Computed values

HSE run on CdPb2SSe2 (Imm2, #44), (100) face, thickness t = 10.3 Å (remark: doubtful: it includes the strain energy of another functional's geometry) finished: surface formation energy = 0.51 J/m²
GGA-PBEsol run on ordered Sn0.5Ge0.5C4 (Cm, #8) finished: V/N = 8.4 Å³ per atom
r²SCAN run on Al2PtCo2IrTi2 (P-4m2, #115) finished: spin polarisation near the Fermi level = 94.54 %, largest single-site spin moment (m_max) = 1.515 μB
HISS run on PdRb2H4 (P4_2/mnm, #136), (100) face, thickness t = 14.5 Å finished: calculated VBM–CBM gap = 4.54 eV
GGA-PBEsol run on MgScZr2C (P4/mmm), O substituting for C, 1 in 6 finished: ΔE_sub = -4.47 eV
r²SCAN run on Mo9Ta2 (P-1, #2) finished: unit cell dimension a = 3.169 angstrom, b = 7.103 angstrom, c lattice constant = 8.255 angstrom, density ρ = 11.56 g/cm3, ⟨d_NN⟩ = 2.724 angstrom, shortest nearest-neighbor distance = 2.710 angstrom
rVV10 run on Ga4Se3S (Pmc21) finished: V/N = 24.9 Å³ per atom
MS1 run on ordered TiIn0.8Al0.2 (P4/mmm, #123) finished: DOS near E_F (about ±0.2 eV) = 0.705 states/eV per atom
HSE12 run on NaAsS2 (C2/c, #15) finished: calculated VBM–CBM gap = 2.35 eV [expt.: NaAsS2 (P21/c): band gap = 2.23 eV]
r²SCAN run on Ni5Pd3PtFe3 (Pm, #6) finished: unit cell dimension a = 5.291 angstrom, b = 3.625 angstrom, c lattice constant = 8.286 angstrom
r²SCAN run on SnInBa2As (P2_1/m, #11) finished: V/N = 38.3 Å³ per atom
AM05 run on cubic PdSe2 (remark: doubtful: it includes the strain energy of another functional's geometry) finished: heat of formation = -0.27 eV/atom
r2SCAN+D3(BJ) run on SrGeOSe2 (P2_12_12_1, #19), Ca_Sr, 1 of 8 replaced finished: calculated largest energy gap near the Fermi level = 2.937 eV, calculated occupied-unoccupied gap = 2.937 eV [expt.: undoped SrGeOSe2 (P212121): band gap = 3.16 eV (UV-vis diffuse reflectance)]
vdW-DF run on D019 Ti3In (P63/mmc) finished: DOS near E_F (about ±0.4 eV) = 1.274 states/eV per atom
rVV10 run on V2ZrHf2Se10 (C2/m, #12), 2D form, 1-layer slab finished: workfunction = 5.63 eV
rMS-RPBEl run on AgNbZr2, thin film exposing the (110) face, thickness ≈ 7 Å, Cd substituted for the outermost Ag finished: workfunction = 4.07 eV
vdW-DF3-opt1 run on Ta2BaNaO6 (Cmmm, #65), Na_Ta (q = 0), 30-site supercell finished: DOS near E_F (about ±0.4 eV) = 0.509 states/eV per atom
GGA-PBEsol run on Au2SrBa4O8 (I4/mmm, #139), Sr_i (q = 0), 30-site supercell (remark: doubtful: the moment doesn't fit the electron count, so bands are partly filled on this k-mesh) finished: total spin moment m_s of the cell = 0.518 μB, largest single-site spin moment (m_max) = 0.093 μB
r²SCAN run on Fe6ScGe6 (P6/mmm, #191), (10-11) face, thickness t = 7.5 Å (remark: not the ground state) finished: workfunction = 4.54 eV
HSE12 run on MoPt2-type Pt2W finished: DOS near E_F (about ±0.4 eV) = 0.373 states/eV per atom
r2SCAN+rVV10+SOC run on TaW5Mo4 (P4/mmm), (110) surface, 6.7 Å film finished: DOS near E_F (about ±0.2 eV) = 0.900 states/eV per atom
DFT-LDA run on ZrSSe (P3m1, #156), As_Se (site 5 of 5), 1 of 15 replaced finished: calculated occupied-unoccupied gap = 0.000 eV
GGA-PBEsol run on orthorhombic Co2Si, (110) face, thickness t = 8.8 Å finished: workfunction = 4.77 eV
GGA-PBEsol run on AuNaSe2 (P2_1/c, #14) finished: calculated largest energy gap near the Fermi level = 0.912 eV, calculated occupied-unoccupied gap = 0.912 eV